r²SCAN gives ZrSi in Cmcm, No. 63 an atomic volume of 18.9 Å³ per atom. Experiment gives ZrSi (Pnma) a volume of 17.41 Å³/atom (diffraction).
r²SCAN predicts that Bi3AsO6 in P-1, No. 2 has an atomic volume of 16.5 Å³ per atom.
r²SCAN+rVV10 predicts that Cu3Bi2S2 in I2_13, No. 199 has an atomic volume of 19.6 Å³ per atom.
HSE gives La3TaO7 in Pnma, No. 62 an atomic volume of 15.1 Å³ per atom.
r²SCAN predicts that Nb3Al2C2 in P-6m2, No. 187 has an atomic volume of 14.7 Å³ per atom.
r²SCAN gives Sc4Zr3O12 in P-1, No. 2 an atomic volume of 11.7 Å³ per atom.
r²SCAN+rVV10 predicts that monoclinic TlGaSe2 in C2/c, No. 15 (nonmagnetic calculation) has an atomic volume of 27.8 Å³ per atom. As measured, TlGaSe2 (C2/c) has a volume of 28.00 Å³/atom (diffraction).
r²SCAN+rVV10 gives Cs3SeS4 in P-1, No. 2 an atomic volume of 36.9 Å³ per atom.
r²SCAN+U predicts that Sc4V2O11 in P-1, No. 2 has an atomic volume of 12.7 Å³ per atom.
r²SCAN gives Ru7RhPt2 in R3m, No. 160 an atomic volume of 13.9 Å³ per atom.
r²SCAN+rVV10 gives La in Pm-3n, No. 223 an atomic volume of 35.2 Å³ per atom. As measured, La (Fm-3m) has a volume of 37.13 Å³/atom (diffraction).
r²SCAN+rVV10 gives ordered Hg0.5Cd0.5P2 in Pc, No. 7 an atomic volume of 23.0 Å³ per atom.
r²SCAN+rVV10 predicts that Mg3Mn(BF4)8 in C2/m, No. 12 has an atomic volume of 11.1 Å³ per atom.
r²SCAN+rVV10 predicts that Y2SeS2 in Immm has an atomic volume of 27.3 Å³ per atom.
r²SCAN gives Co3Ir in C2/m, No. 12 an atomic volume of 11.9 Å³ per atom.
HSE gives TiCuAuIn in I-4m2 an atomic volume of 16.9 Å³ per atom.
r²SCAN gives Cu5Hg2BeGe2Te10 in I-42m an atomic volume of 27.7 Å³ per atom.
r²SCAN+rVV10 gives TlGaCl6 in P-1, No. 2 an atomic volume of 25.8 Å³ per atom.
r²SCAN predicts that Na7Y2(P3O10)(P2O7)2 in P2/c, No. 13 has an atomic volume of 13.2 Å³ per atom.
r²SCAN gives spinel CuCr2Se4 an atomic volume of 19.9 Å³ per atom. Experimentally, it has a volume of 19.72 Å³/atom (293 K, diffraction).
r²SCAN+rVV10 gives KPt2In2 in I4/mmm, No. 139 an atomic volume of 23.2 Å³ per atom.
r²SCAN+rVV10 gives K2WO3 in Immm an atomic volume of 15.6 Å³ per atom.
r²SCAN predicts that CsRaBiTeO6 in P4/nmm, No. 129 has an atomic volume of 16.2 Å³ per atom.
r²SCAN predicts that α-MoSi2 in I4/mmm has an atomic volume of 13.4 Å³ per atom. When it is measured, the volume is 13.42 Å³/atom (diffraction).
r²SCAN+rVV10 gives Mg30SnSe32 in Pm-3m, No. 221 an atomic volume of 20.8 Å³ per atom.
r²SCAN+rVV10 gives Cd10P2O4S9F4 in P1 an atomic volume of 20.3 Å³ per atom.
r²SCAN gives Mg7Pt9 in P4/mmm, No. 123 an atomic volume of 15.4 Å³ per atom.
r²SCAN+rVV10 predicts that RhCuGa2 in Cmme, No. 67 has an atomic volume of 13.3 Å³ per atom.
r²SCAN+rVV10 predicts that InGa3Sb17 in P3m1, No. 156 has an atomic volume of 29.8 Å³ per atom.
r²SCAN gives Pt3GaSi5 in Pmn2_1, No. 31 an atomic volume of 16.2 Å³ per atom.
r²SCAN predicts that pseudowollastonite-type BaGeO3 in C2/c has an atomic volume of 18.3 Å³ per atom.
HSE gives Mg2Zn2Ti3O10 in C2/c, No. 15 an atomic volume of 11.0 Å³ per atom.